## In2Te3 (Imm2)
MS2 results
formation energy: -0.3 eV/atom
experiment: In2Te3 (F-43m): formation enthalpy -47 kcal/mol (298 K)

## monoclinic NaAg2VF8 (Pm)
r2SCAN+rVV10 results
formation energy: -2.4 eV/atom

## Y3Al2 (P42/mnm)
r²SCAN results
formation energy: -0.4 eV/atom
experiment: formation enthalpy -234.4 kJ/mol, or -0.4859 eV/atom (Calvet calorimetry)

## monoclinic La2CuSi2 (C2/m)
r²SCAN results
formation energy: -0.7 eV/atom

## tetragonal K2CuNiF6 (P4/mbm)
r2SCAN+U results
formation energy: -2.5 eV/atom

## Ba2MgAg (R3m)
r2SCAN+rVV10 results
formation energy: -0.1 eV/atom

## tetragonal PuSb (P4/mmm)
r2SCAN+rVV10 results
formation energy: -0.9 eV/atom
experiment: PuSb (Fm-3m): formation enthalpy -150 kJ/mol (298 K)

## B19 TiPt (Pmma)
r2SCAN0 results
formation energy: -1.1 eV/atom

## SmOs2 (P63/mmc)
r²SCAN results
formation energy: -0.2 eV/atom

## orthorhombic Y4C2P (Cmcm)
r²SCAN results
formation energy: -0.8 eV/atom

## α-Pt2Si
PBE0 results
formation energy: -0.8 eV/atom
experiment: formation enthalpy -190 kJ/mol, or -0.64 eV/atom (298.15 K, calorimetry)

## triclinic La6ReCl10 (P1)
r2SCAN+rVV10 results
formation energy: -2.3 eV/atom

## triclinic PaSe4Br6 (P-1)
r2SCAN+rVV10 results
formation energy: -0.9 eV/atom

## orthorhombic Ag2NiCoF7 (Imma)
r2SCAN+U results
formation energy: -1.9 eV/atom

## orthorhombic ZnSb (Pbca)
rVV10 results
formation energy: 0.0 eV/atom
experiment: formation enthalpy -15.8 kJ/mol (298 K, drop solution calorimetry in liquid tin)

## cubic Mg2Sn
MS2 results
formation energy: -0.2 eV/atom
experiment: formation enthalpy -76.57 kJ/mol (antifluorite, 300 K)